{"formula": "stolzite (PbWO4)", "case": "I41/a symmetry prior to optimization", "xc": "HSE06", "theoretical smallest direct gap [eV]": 4.553, "expt.": "band gap = 4.7 eV (thermoluminescence and photocurrent)"}
{"formula": "ordered W0.5Mo0.5S2", "sg": "#187", "case": "under uniaxial strain of -3% in the [11-20] direction", "xc": "revPBE0", "theoretical smallest direct gap [eV]": 2.861, "expt.": "unstrained W0.5Mo0.5S2 (alloy, P63/mmc): smallest direct gap = 1.86 eV (300 K, A exciton transition energy, exciton binding not added)"}
{"formula": "rock-salt BaO", "sg": "Fm-3m", "xc": "r2SCAN", "theoretical smallest direct gap [eV]": 2.377, "expt.": "smallest direct gap = 3.98 eV (NaCl type, single crystal, 2 K, direct gap at X point)"}
{"formula": "CdAs2O6", "sg": "#162", "xc": "QSGW", "theoretical smallest direct gap [eV]": 6.137}
{"formula": "Al5P2As2Bi", "sg": "#160", "case": "(0001) in-plane biaxial strain of -0.5%", "xc": "HSE06", "remark": "doubtful", "theoretical smallest direct gap [eV]": 0.713}
{"formula": "F", "sg": "#87", "case": "pressurized to 0.5 GPa", "xc": "DD-PBE0", "theoretical smallest direct gap [eV]": 12.80}
{"formula": "MgLu2O4", "sg": "#64", "xc": "HSE06", "theoretical smallest direct gap [eV]": 5.415}
{"formula": "2H-SiC", "xc": "HSE06", "theoretical smallest direct gap [eV]": 5.088, "expt.": "SiC (3C, F-43m): smallest direct gap = 6.0 eV (298 K)"}